Computed values

formula  space group  functional  result  experiment
Cs3RbCl4  P4/mmm  HSE06@PBE  calculated energy band gap 6.20 eV  -
TiMo2VTe8  Pm  PBE+D3(BJ)  shortest Te–neighbor distance in the first coordination shell 2.647 Å; longest center-to-vertex distance in the Te coordination polyhedron 2.833 Å  -
ordered PbS$_{0.75}$Te$_{0.25}$  Cm  GGA-PBE  V/N 36.2 Å³ per atom  -
InGa3Al2P6  P3m1  SevenNet-0 (machine-learned potential)  compression modulus 72 GPa  -
cubic perovskite STO  -  GGA-PBE  one-third of the trace of the high-frequency dielectric tensor 6.161; mean long-wavelength refractive index 2.482; birefringence (n$_{e}$ − n$_{o}$) 0.000  electronic permittivity 5.1 (cubic perovskite, single crystal, ellipsometry), refractive index 2.49; SrTiO3 (phase not stated): size of the birefringence 0.0024 (single crystal, fully 18O-substituted, approximate low-temperature maximum, under 1.40 kV/cm along [110], rotating analyzer)
CuAu-ordered InGaP2  P-4m2  GW (G0W0 from PBEsol)  calculated energy band gap 1.68 eV  InGaP2 (phase not stated): band gap 1.8 eV
Cs$_{2}$Rb$_{2}$Se$_{3}$S$_{3}$  Cm  GGA-PBE  V/N 36.3 Å³ per atom  -
Zr$_{2}$FeCuO$_{6}$  R3  LDA+U  highest spin magnetic moment among all atomic sites 4.311 Bohr magnetons  -